DFT results

1. tetragonal Mg₃Ir₂Ag (space group P4/mmm, No. 123), (1 1 0) face, film thickness 11.2 Å: MS-PBEl work function Φ 4.4 eV
2. tetragonal CoCu₆Al (space group P4/mmm, No. 123), Va_Co⁰ defect, periodic cell with 32 atoms: HSE06 (remark: doubtful) total spin magnetic moment of the cell 1.897 Bohr magnetons
3. PbI2 (space group P3m1), sheet, 4 layers: HSE12 E_vac − E_VBM 6.8 eV
4. tetragonal IrInO₄ (space group I4₁md, No. 109), (1 1 0) face, film thickness 4.6 Å: PBEsol electron affinity 6.1 eV
5. LuZnSn₂, (100)-oriented slab, thickness ≈ 8 Å, Sc substituted for the outermost Lu: LDA DOS near EF (about ±0.2 eV) 0.683 states/eV per atom
6. La2TiIr4P3 (space group P-4m2): SG4 DOS near EF (about ±0.4 eV) 0.557 states/eV per atom
7. Y2Hf2N3 (space group C2/m), (001) surface, 10.9 Å film: HSE06 DOS near EF (about ±0.2 eV) 0.352 states/eV per atom
8. enargite Cu₃AsS₄, Mg_As defect, 25% Mg doping: OFR2 computed energy gap between occupied and unoccupied states 0.000 eV
9. monoclinic Bi₃AsS₃ (space group P2₁/m, No. 11), (0 1 0) face, film thickness 10.3 Å: r2SCAN+D3(BJ) surface energy γ 0.6 J/m²
10. monoclinic ZrCoSi (space group P2₁/m, No. 11), (0 1 0) face, film thickness 3.8 Å: PBEsol surface energy γ 2.5 J/m²
11. wurtzite ZnO (space group P63mc), Rh substituting for Zn, 1 in 18: PBEsol substitution energy 4.4 eV
12. trigonal WMoRu₆ (space group P-3m1, No. 164), (10-11) face, film thickness 8.3 Å: PBEsol work function Φ 4.9 eV
13. In4Ga3As3Sb4 (space group P1), Zn substituting for In (site 1 of 4), 1 in 8: PBEsol substitution energy 0.2 eV
14. Ta2NbW3 (space group Cmmm), (010) surface, 13.6 Å film: r2SCAN work function Φ 4.8 eV
15. tetragonal BaAuIn₃ (space group I4mm, No. 107), Va_In⁰ defect (4-fold site), periodic cell with 25 atoms: r2SCAN DOS near EF (about ±0.4 eV) 0.425 states/eV per atom
16. monoclinic Fe₁₃Si₂ (space group C2/m, No. 12), (0 0 1) face, film thickness 14.0 Å: HSE06 (remark: doubtful: it includes the strain energy of another functional's geometry) surface energy γ 1.9 J/m²
17. tetragonal BaAgGa₆ (space group P4/mmm, No. 123), Nᵢ⁰ defect, 32-atom cell, chemical potentials of the pure elements: r2SCAN ΔEf 0.3 eV
18. tetragonal Fe₂Pd₉Bi (space group P4/mmm, No. 123), Cu_Pd defect (site 2 of 4), 1 in every 18 substituted: PBEsol cell length a 3.904 Å, lattice parameter c 11.69 Å, ⟨d⟩ from the doped site to its 12 NNs 2.689 Å, change in cell volume per atom -0.764 %
19. tetragonal TaW₄Ir₅ (space group P4/mmm, No. 123), (1 1 0) face, film thickness 3.9 Å: PBEsol DOS near EF (about ±0.2 eV) 0.953 states/eV per atom
20. orthorhombic MgZrCo (space group Cmcm, No. 63): r2SCAN+rVV10 DOS near EF (about ±0.2 eV) 0.622 states/eV per atom
21. monoclinic AuCu₇Sn₈ (space group P2/m, No. 10), Hᵢ⁰ defect, periodic cell with 32 atoms: MS-B86bl DOS near EF (about ±0.4 eV) 0.321 states/eV per atom
22. tetragonal Sc₅In₂Al (space group I4/mmm, No. 139), (1 0 0) face, film thickness 8.9 Å: PBEsol DOS near EF (about ±0.2 eV) 1.558 states/eV per atom
23. mitrofanovite Pt₃Te₄, In_Pt defect (next to 6 Te), 1 in every 12 substituted: HSE06 (remark: doubtful: it includes the strain energy of another functional's geometry) substitution energy 1.3 eV
24. CdI2-type ZrTe₂, K_Zr defect, 1 in every 9 substituted: LDA (remark: doubtful: it includes the strain energy of another functional's geometry) substitution energy 2.9 eV
25. orthorhombic HfNb₃C₄ (space group Cmmm, No. 65), Ti_Nb defect (site 1 of 2), 1 in every 12 substituted: r2SCAN+D3(BJ) DOS near EF (about ±0.4 eV) 0.312 states/eV per atom
26. CdZn7O8 (space group P3m1), neutral Zn vacancy (site 6 of 7), 64-atom cell, from the pure elements: PBEsol ΔEf 5.4 eV
27. CdS (space group P42/mnm), (110) surface, 17.5 Å film: N12-SX E_vac − E_VBM 4.8 eV; vs observed: CdS (phase not stated): ionisation energy 6.7 eV (single crystal, (110) face, 1x1 surface)
28. tetragonal VN (space group I4₁md, No. 109): SevenNet-0 (machine-learned potential) V/N 9 Å^3/atom; vs observed: VN (Fm-3m): volume 8.77 Å³/atom (diffraction)
29. monoclinic ScBiO₃ (space group P2₁/c, No. 14), (1 0 0) face, film thickness 13.0 Å: r2SCAN electron affinity 2.6 eV
30. NiAuSnSb, (11-20)-oriented slab, slab thickness of about 10 Å, surface indexed in the ordered cell: rev-vdW-DF2 DOS near EF (about ±0.2 eV) 0.532 states/eV per atom
31. monoclinic K₂NaInP₂ (space group C2/c, No. 15), C_P defect, 1 in every 8 substituted: PBEsol substitution energy 4.6 eV
32. monoclinic InAl₇P₂As₆ (space group Pm, No. 6), As_P⁰ defect (next to 4 Al), periodic cell with 32 atoms: RS-DDH computed largest energy gap near the Fermi level 2.100 eV, computed energy gap between occupied and unoccupied states 2.100 eV